First-principles data

We ran PET-MAD-S 1.6 (machine-learned potential) on tetragonal GaZn [P4/mmm, #123] (remark: without LO-TO splitting) and found that its maximum zone-center phonon frequency (no LO-TO splitting) is 123 cm-1. Measurements on CdS (F-43m) find a highest zone-centre phonon of 246 cm⁻¹ (film, 4.1 nm, 100 K, in situ resonant Raman). We ran GGA-PBEsol on zinc-blende CdS [F-43m] (at 4 GPa) (remark: without LO-TO splitting) and found that its maximum zone-center phonon frequency (no LO-TO splitting) is 259 cm-1. When tetragonal LaInAs [I4_1md, #109] is calculated with PET-OMat-S (machine-learned potential) (remark: without LO-TO splitting), the maximum zone-center phonon frequency (no LO-TO splitting) is 172 cm-1. We ran MACE-MPA-0 (machine-learned potential) on trigonal AgPd2AuGe2 [P3m1, #156] (remark: without LO-TO splitting) and found that its maximum zone-center phonon frequency (no LO-TO splitting) is 165 cm-1. When trigonal CaZrO3 (calcium zirconate) [P3m1, #156] (biaxially strained by +2% in the (0001) plane) is calculated with SevenNet-l3i5+D3(BJ) (machine-learned potential) (remark: without LO-TO splitting), the maximum zone-center phonon frequency (no LO-TO splitting) is 632 cm-1. When rhombohedral ordered CdGa0.5In1.5O4 [R-3m, #166] is calculated with GGA-PBEsol (remark: without LO-TO splitting), the maximum zone-center phonon frequency (no LO-TO splitting) is 603 cm-1. We ran PET-MAD-S 1.6 (machine-learned potential) on monoclinic ordered Zn0.5Cd0.5Ga2Se4 [C2, #5] (remark: without LO-TO splitting) and found that its maximum zone-center phonon frequency (no LO-TO splitting) is 263 cm-1. We ran MACE-MPA-0 (machine-learned potential) on TiHf2C2N [P3m1] (remark: without LO-TO splitting) and found that its maximum zone-center phonon frequency (no LO-TO splitting) is 609 cm-1. We ran GGA-PBE on tetragonal RbKHgO2 [I4mm, #107] (+2.4% axial strain along [001] at fixed cross-section) (remark: without LO-TO splitting) and found that its maximum zone-center phonon frequency (no LO-TO splitting) is 571 cm-1. We ran GFN1-xTB (tight binding) on a 2D slab of WS2 (tungsten disulfide) (uniaxial Δa/a0 = +3%, with a the shortest lattice vector) (remark: without LO-TO splitting) and found that its maximum zone-center phonon frequency (no LO-TO splitting) is 442 cm-1. When a sheet of PbSe is calculated with GGA-PBEsol (remark: without LO-TO splitting), the maximum zone-center phonon frequency (no LO-TO splitting) is 171 cm-1. Experiment gives unstrained CoSi (P213) a highest zone-centre phonon of 420 cm⁻¹ (single crystal, infrared reflectivity). When FeSi-type cobalt monosilicide (+1.5% biaxial (111) strain at constant perpendicular cell length) is calculated with GFN1-xTB (tight binding) (remark: without LO-TO splitting), the maximum zone-center phonon frequency (no LO-TO splitting) is 387 cm-1. We ran vdW-DF-C09 on orthorhombic Pb3C2Ge [Imm2, #44] (remark: without LO-TO splitting) and found that its maximum zone-center phonon frequency (no LO-TO splitting) is 467 cm-1. We ran GGA-PBEsol on hcp hafnium (+1.5% biaxial (10-10) strain at constant perpendicular cell length) (remark: without LO-TO splitting) and found that its maximum zone-center phonon frequency (no LO-TO splitting) is 88 cm-1. When tetragonal Pb2OS [P-4m2, #115] is calculated with LDA (remark: without LO-TO splitting), the maximum zone-center phonon frequency (no LO-TO splitting) is 260 cm-1. We ran GGA-PBE on cubic LiCaAgAl [F-43m, #216] (at 10 GPa) (remark: without LO-TO splitting) and found that its maximum zone-center phonon frequency (no LO-TO splitting) is 361 cm-1. When orthorhombic ordered Cd0.375Hg0.375Zn0.25Se [Cmm2, #35] is calculated with Stillinger-Weber (force field) (remark: without LO-TO splitting), the maximum zone-center phonon frequency (no LO-TO splitting) is 295 cm-1. When A15 Zr3Au is calculated with EAM (force field) (remark: without LO-TO splitting), the maximum zone-center phonon frequency (no LO-TO splitting) is 264 cm-1. We ran rVV10 on alpha-SnS [Pnma] (+1.2% biaxial strain in the (100) plane) (remark: without LO-TO splitting) and found that its maximum zone-center phonon frequency (no LO-TO splitting) is 270 cm-1. Experimentally, LiNiO2 (R-3m) has a highest zone-centre phonon of 545 cm⁻¹ (powder, Raman scattering). When tetragonal LiNiO2 (lithium nickel oxide) [P4/mmm, #123] is calculated with SevenNet-0 (machine-learned potential) (remark: without LO-TO splitting), the maximum zone-center phonon frequency (no LO-TO splitting) is 465 cm-1. When a 2D slab of ZrPI (in-plane strain: +3%, biaxial) is calculated with LDA (remark: without LO-TO splitting), the maximum zone-center phonon frequency (no LO-TO splitting) is 303 cm-1. When Sn3SSeTe [P3m1] is calculated with r2SCAN+rVV10 (remark: without LO-TO splitting), the maximum zone-center phonon frequency (no LO-TO splitting) is 196 cm-1. In experiments on unstrained InAs (F-43m), the highest zone-centre phonon is 216.3 cm⁻¹ (Raman line scan). We ran GGA-PBEsol on cubic indium arsenide [F-43m, #216] (biaxially strained by -0.8% in the (001) plane) (remark: without LO-TO splitting) and found that its maximum zone-center phonon frequency (no LO-TO splitting) is 218 cm-1. Measurements on CdF2 (Fm-3m) find a highest zone-centre phonon of 315 cm⁻¹ (300 K, Raman scattering). When fluorite cadmium fluoride [Fm-3m, #225] is calculated with GGA-PBE (remark: without LO-TO splitting), the maximum zone-center phonon frequency (no LO-TO splitting) is 286 cm-1.